DFT results

[DFT (PBEsol)] HgAg2GeS2Te2 in #42: calculated Eg = 0.00 eV
[DFT-LDA] 2H-aluminum monophosphide, -2.25% biaxial strain in (0001), no Poisson relaxation: calculated Eg = 1.77 eV; vs experiment: unstrained AlP (phase not stated): band gap = 2.5 eV (rounded value)
[HSE06+D3] AuSbS2 in #62: calculated Eg = 1.42 eV
[DFT (PBEsol)] Ce3Co2Zn2 in C2/m, at 6 GPa: calculated Eg = 0.00 eV
[r2SCAN meta-GGA] CdHg2O3 in #36, keeping the Hg2ZnO3 lattice: calculated Eg = 0.42 eV
[HSE06 hybrid DFT] cobalt monoselenide in #87: calculated Eg = 0.00 eV
[HSE06 hybrid DFT] Ti3MnO8 in #166: calculated Eg = 3.10 eV
[HSE06 hybrid DFT] RuIrMnTi in #216: calculated Eg = 0.00 eV
[r2SCAN meta-GGA] YBaSe2F in #123: calculated Eg = 1.99 eV
[SOGGA11-X] Ge2HfZrO6 in #6: calculated Eg = 6.59 eV
[HSE06 hybrid DFT] InCu3SrSe4 in #40: calculated Eg = 1.53 eV
[HSE06 hybrid DFT] lanthanum cobaltate in #127: calculated Eg = 2.37 eV; vs experiment: LaCoO3 (perovskite, R-3c): band gap = 0.5 eV (low-spin state, t2g to eg gap)
[HSE06 hybrid DFT] BiInO3 in Pcca: calculated Eg = 2.56 eV
[HSE06 hybrid DFT] Sc2CoO in #166, uniaxial [0001] strain of -2%: calculated Eg = 0.00 eV
[HSE06 hybrid DFT] Ca2TeSO8 in P-4m2: calculated Eg = 5.15 eV
[DFT-LDA] Ru4Co5 in I4/mmm: calculated Eg = 0.00 eV
[WC] CoIr2Zr in #123, ε_biax = -2.4% in the (100) plane: calculated Eg = 0.00 eV
[HSEsol] omega-titanium, +1.2% shear, axes [11-20] and [1-100]: calculated Eg = 0.00 eV; vs experiment: unstrained Ti (P63/mmc): band gap = 0 eV (a metal, no gap)
[HSE06 hybrid DFT] Al5P2As3 in #119: calculated Eg = 2.14 eV
[WC] Y4C3 in #220, at a pressure of 4.5 GPa: calculated Eg = 0.27 eV
[HISS] Sn2MgO3 in #156: calculated Eg = 2.22 eV
[PBE0-1/3] C12H10CuN12 in #2, ε_biax = -1.5% in the (001) plane: calculated Eg = 5.68 eV
[HSE06 hybrid DFT] Rh2ScYbTe2 in #115, ε_biax = -0.5% in the (001) plane (remark: 4f levels left out): calculated Eg = 0.00 eV
[vdW-DF2] iron monosulfide in #194: calculated Eg = 0.00 eV; vs experiment: FeS (P-62c): band gap = 0.1 eV (p-type)